DFT-PBEsol gives a neutral O interstitial in willemite-II Si3N4 in I-43d (56-atom cell) a maximum host-atom displacement Δr_max of 0.528 Å.
DFT-PBEsol predicts that the (001) surface of fcc Fe in Fm-3m (3.5 Å film) (remark: not the ground state) has a Fermi-level density of states of 0.829 states/eV per atom, a degree of spin polarisation around E_F of -35.20 % and a maximum atom-resolved spin moment of 2.752 μ_B.
DFT-PBEsol gives the (111) surface of Au in Fm-3m (16.5 Å film) a vacuum work function of 5.19 eV. Experimentally, the (111) surface of Au (Fm-3m) has a work function of 5.3 eV (single crystal, (111) face).
DFT-PBEsol predicts that the (111) surface of Mg-Zr compound MgZr₃ in Pm3̄m, cubic (10.2-Å-thick slab) has a surface energy per unit area of 1.60 J/m^2.
DFT (LDA) gives an ultrathin sheet of ordered GeSe₀.₅Te₀.₅ in Pmc2₁, orthorhombic (1L) a CBM depth below vacuum of 3.72 eV.
DFT-PBEsol predicts that aluminum substituting for germanium (Al_Ge) in ordered Ge₀.₂₅Si₀.₇₅O₂ in Immm, orthorhombic (1-in-4 replacement) has a cell parameter a of 5.457 Å, a b-axis lattice constant of 5.977 Å, a c-axis lattice parameter of 6.043 Å, an average nearest-neighbor distance at the 6-coordinate dopant site of 1.865 Å and a change in cell volume per atom of -0.307 %.
optB88-vdW gives aluminum substituting for zinc (Al_Zn) in ordered Mg₀.₅Zn₀.₅O in Pmma, orthorhombic (1-in-8 replacement) (remark: doubtful: it includes the strain energy of another functional's geometry) a substitution energy of -2.11 eV.
optB88-vdW gives HfCl₄ (hafnium chloride) in P2/c, monoclinic a volume per atom of 26.7 Å3/atom. In experiments on it, the volume is 27.35 Å³/atom (diffraction).
MACE-MPA-0 (machine-learned potential) predicts that the (101̄0) surface of WC (tungsten carbide) in P6₃/mmc, hexagonal (7.6-Å-thick slab) has a surface energy per unit area of 3.17 J/m^2. When WC (P-6m2) is measured, the mean surface energy is 2.8 J/m².
DFT-PBE predicts that ordered Hf₀.₅Zr₀.₅O₂(100) surface in Pmmn, orthorhombic (7.2-Å-thick slab) has a surface energy per unit area of 0.92 J/m^2.
DFT-PBEsol gives a (001) film of In2Sn (about 7 Å thick ({110} on the underlying tetragonal axes)) a density of states within about 0.2 eV of the Fermi energy of 0.479 states/eV per atom.
DFT-PBEsol gives the (110) surface of Ag-Cu-Al compound Ag₂Cu₂Al in I4mm, tetragonal (6.3-Å-thick slab) a density of states within about 0.2 eV of the Fermi energy of 0.371 states/eV per atom.